Computed values

PBE gives body-centered cubic K (remark: doubtful) a mean nearest-neighbor separation of 4.572 Å, a lattice constant a of 5.280 Å and a ⟨dNN⟩ (K site, 8-fold coordination) of 4.572 Å. Measurements on K (Im-3m) find a = 5.247 Å (bcc).
PET-OMat-S (machine-learned potential) gives orthorhombic CoWP (#62) ((001)-plane biaxial strain: +2.4%, cell clamped out of plane) a ΔE vs. the undeformed cell of 23.05 meV atom⁻¹ and a half-trace of the in-plane stress tensor (compression negative) of 11.92 GPa.
SevenNet-l3i5+D3(BJ) (machine-learned potential) gives rhombohedral Cd3Zn4S4Se3 (#160) a bulk modulus K of 62 GPa.
LDA predicts that ZrCl4 (P2/c) (+3.6% shear strain between [001] and [010]) has a computed Eg^dir of 3.255 eV.
PBEsol predicts that hexagonal Ge (#194) (remark: doubtful) has an average vF of 12.38 10⁵ m/s.
r2SCAN predicts that tetragonal ScGa2AlN4 (#111) has a computed Eg^dir of 3.362 eV.
PBEsol predicts that tetragonal W6CoPt (#123) has a magnetic moment of 0.0 Bohr magnetons per atom.
PBE gives monoclinic ScGaAl2N4 (#8) ((010)-plane biaxial strain: +2.4%, cell clamped out of plane) a mean nearest-neighbor separation of 1.964 Å, a minimum first-shell distance around Ga of 1.976 Å and a longest Ga bond length in the first coordination shell of 2.086 Å.
PBEsol gives tetragonal SnGe2 (#139) a theoretical density of 7.009 g/cm^3, a mean nearest-neighbor separation of 2.889 Å, a lattice constant a of 3.476 Å, a unit cell dimension c of 10.35 Å and a shortest distance between tin and a neighbouring atom of 3.142 Å.
PBE gives tetragonal Mn3IrN (#115) (uniaxial strain ε = -2.4% along [100]) a cell volume per atom of 11 A^3/atom. As measured, unstrained Mn3IrN (Pm-3m) has a volume of 11.98 Å³/atom (diffraction).
PBE gives PbSi4C5 (R3m) an average electron effective mass of 0.37 m0.
HSEsol predicts that a two-dimensional crystal of WMoSe6 (remark: doubtful: this k-mesh is coarse for a metal) has a workfunction of 5.2 eV.
PET-MAD-S 1.6 (machine-learned potential) gives LiCuH2 (P4/mmm) a bulk modulus K of 81 GPa.
PBE+D3 gives monoclinic GeSi2N4 (#6) ((100)-plane biaxial strain: -3%, cell clamped out of plane) a computed electronic band gap of 4.4 eV.
r2SCAN predicts that orthorhombic CaNi4O6 (#63) has a magnetic moment of 0.5 Bohr magnetons per atom.
PBE0@PBE gives rhombohedral NaLi6BiO6 (#166) a computed Eg^dir of 3.583 eV.
PBEsol gives cubic BaSnO3 (Pm-3m) (+1% biaxial strain in the (111) plane) (remark: doubtful) a computed Eg^dir of 1.119 eV. Measurements on unstrained BaSnO3 (Pm-3m) find a smallest direct gap of 3.5 eV (single crystal, onset of direct absorption, approximate, ellipsometry).
PET-OMat-S+D3(BJ) (machine-learned potential) gives cubic K3Sb (#225) (under 2 GPa) a cell volume per atom of 33 A^3/atom. Experiment gives K3Sb (P63/mmc) at ambient pressure a volume of 42.02 Å³/atom (diffraction).
PET-OMAD-S (machine-learned potential) gives tetragonal Al4PAs3 (#121) a min. optical phonon freq. at Γ (imag. as negative) of 93.45 cm⁻¹.
Stillinger-Weber (force field) gives wurtzite CdTe (P63mc) a cell volume per atom of 34 A^3/atom. As measured, CdTe (F-43m) has a volume of 34.01 Å³/atom (diffraction).
PBE gives zinc-blende GeC (F-43m) (+2.4% uniaxial strain along [111]) a cell volume per atom of 12 A^3/atom.
PET-MAD-S 1.6 (machine-learned potential) gives orthorhombic Ba4AlSn3 (#25) ((001)-plane biaxial strain: +3.6%, cell clamped out of plane) a ΔE vs. the undeformed cell of 20.67 meV atom⁻¹ and a half-trace of the in-plane stress tensor (compression negative) of 2.187 GPa.
PBEsol gives Cu2Co3Ni3 (R-3m) (at 5 GPa) a DOS near EF (about ±0.2 eV) of 1.321 states/eV per atom, a spin polarisation of the electronic states near the Fermi level of -75.28 % and a maximum site-projected spin moment of 1.849 Bohr magnetons.
r2SCAN gives trigonal Cu2ScGaO4 (#164) a C33 of 450.3 GPa, a C44 of 25.77 GPa, a Hill-averaged Poisson ratio of 0.347, a polycrystalline longitudinal elastic wave velocity vl of 6.553 km/s, a polycrystalline transverse sound velocity of 3.175 km/s and a Debye characteristic temperature from elastic data of 466.5 K.
PBE gives cubic TiCrCo4 (#216) (biaxially strained by -1.5% in the (001) plane) a DOS near EF (about ±0.2 eV) of 1.436 states/eV per atom, a spin polarisation of the electronic states near the Fermi level of -12.10 %, a maximum site-projected spin moment of 2.331 Bohr magnetons, a ΔE vs. the undeformed cell of 4.721 meV atom⁻¹ and a half-trace of the in-plane stress tensor (compression negative) of -4.068 GPa.
PBE gives rock-salt NaBr (Fm-3m) (+1.2% biaxial strain in the (001) plane) a cell volume per atom of 28 A^3/atom. As measured, unstrained NaBr (Fm-3m) has a volume of 26.64 Å³/atom (diffraction).
MACE-MPA-0 (machine-learned potential) predicts that orthorhombic Au3Cu3Sn2 (#25) has a heat of formation of 0.0 eV/atom.
PBE predicts that trigonal PbSiAs2 (#156) has a DOS near EF (about ±0.2 eV) of 0.286 states/eV per atom and an average vF of 6.713 10⁵ m/s.
SevenNet-0 (machine-learned potential) gives trigonal Ga4Al2N5Sb (#156) a min. optical phonon freq. at Γ (imag. as negative) of 23.44 cm⁻¹.
PBE predicts that rhombohedral HfTaC2 (#166) has a cell volume per atom of 12 A^3/atom.
PBEsol gives trigonal ZrAlMo4N6 (#164) a DOS near EF (about ±0.4 eV) of 0.365 states/eV per atom.
optB86b-vdW gives rhombohedral V2Te3 (#148) (biaxially strained by +1% in the (0001) plane) a magnetic moment of 0.8 Bohr magnetons per atom.